* Cs2NaMnH6 (cesium sodium manganese hydride) (space group P-3m1), 120° spiral spin structure: CAM-B3LYP calculated band gap 5.95 eV
* Sb2Ga2SSe5 (space group Cm), +1.5% uniaxial strain along [001]: HSE06+D3 calculated band gap 0.89 eV
* 2H-AgAlO2, (11-20) in-plane biaxial strain of +1.2%: DFT (LDA) calculated band gap 1.51 eV; vs experiment: unstrained AgAlO2 (Pna21): band gap = 2.83 eV
* Mg2SnCdSe4 (magnesium tin cadmium selenide) (space group C2/m): MS1 calculated band gap 0.49 eV
* C7H5Br2NO2 (space group P-1), -1% uniaxial strain along [010]: r²SCAN+rVV10 calculated band gap 2.86 eV
* Ba2FeF6 (barium iron fluoride) (space group I4/mmm): DFT-PBEsol calculated band gap 0.00 eV
* IrN2 (space group P21/c), +1% uniaxial strain along [010]: HSE12s calculated band gap 1.05 eV
* C16Co3CrNO14 (space group P2_1/m), at 2 gigapascals: hybrid DFT (HSE06) calculated band gap 2.87 eV